Calculated properties

| Compound | Space group | System | Theory | Remark | Energy of formation [eV/atom] | expt. |
|---|---|---|---|---|---|---|
| Li4Ag8Zn3Ga | Pm-3m | - | SevenNet-0 (machine-learned potential) | - | -0.21 | - |
| HfZrO4 | I41/a | - | WC | doubtful: it includes the strain energy of another functional's geometry | -3.62 | - |
| rhombohedral Zn₅S₄Se | R3m, #160 | - | rVV10 | doubtful: it includes the strain energy of another functional's geometry | -0.86 | - |
| hexagonal NiSe | P6₃/mmc, #194 | - | GGA-PBEsol | - | -0.30 | NiSe (phase not stated): formation enthalpy -74.9 kJ/mol (298 K) |
| triclinic In₂Ga₄P₂Sb₃As | P1, #1 | - | GGA-PBEsol | - | -0.18 | - |
| orthorhombic AgInCuSn | Pmn2₁, #31 | - | LDA | doubtful: it includes the strain energy of another functional's geometry | 0.11 | - |
| monoclinic TaNb₃P₃N | Pm, #6 | - | PET-OMat-S (machine-learned potential) | - | -0.86 | - |
| tetragonal FeTe | P4/nmm, #129 | nanosheet, 1 ML | PET-OMat-S (machine-learned potential) | doubtful: it includes the strain energy of another functional's geometry | -0.06 | - |
| tetragonal YOCl | P4/nmm, #129 | - | MACE-MPA-0 (machine-learned potential) | - | -3.20 | formation enthalpy -1020 kJ/mol (powder, 298 K, oxide melt drop solution calorimetry) |
| Cu2Ti3CrS8 | R-3m | - | SevenNet-0 (machine-learned potential) | - | -1.05 | - |
| monoclinic HfZrTi₂Si₈ | Cm, #8 | - | rev-vdW-DF2 | doubtful: it includes the strain energy of another functional's geometry | -0.58 | - |
| α-cristobalite SiO₂ | - | - | GGA-PBEsol | doubtful: it includes the strain energy of another functional's geometry | -2.76 | formation enthalpy -909.5 kJ/mol (α-cristobalite, 298 K) |
| monoclinic PtNiGeSi | P2₁/m, #11 | - | r²SCAN | doubtful: it includes the strain energy of another functional's geometry | -0.47 | - |
| rhombohedral GeBiSbTe₄ | R3m, #160 | - | r²SCAN+rVV10 | doubtful: it includes the strain energy of another functional's geometry | -0.14 | - |
| tetragonal AgTlI₂ | I4/mcm, #140 | - | PET-OMAD-S (machine-learned potential) | - | -0.51 | - |
| MoPt2-type VNi₂ | - | - | r²SCAN | doubtful: it includes the strain energy of another functional's geometry | -0.23 | - |
| monoclinic SiGe₅ | P2₁, #4 | - | PET-OMat-S (machine-learned potential) | - | 0.16 | - |
| triclinic InGa₅As₂P₄ | P1, #1 | - | r²SCAN | doubtful: it includes the strain energy of another functional's geometry | -0.45 | - |
| orthorhombic V₂SeS | Pmmn, #59 | - | SevenNet-0 (machine-learned potential) | - | -0.74 | - |
| B2 FeRh | - | - | GGA-PBEsol | doubtful: it includes the strain energy of another functional's geometry | 0.05 | - |
| rhombohedral PtTe | R3̄m, #166 | - | r²SCAN+D3(BJ) | - | -0.38 | - |
| monoclinic SnGeSe₄ | C2/m, #12 | - | PET-OMAD-S+D3(BJ) (machine-learned potential) | - | -0.26 | - |
| rhombohedral Mg₂GeSiO₆ | R3, #146 | - | GGA-PBE | - | -2.42 | - |
| monoclinic Zn₂AsBr | P2, #3 | - | SevenNet-l3i5 (machine-learned potential) | - | -0.36 | - |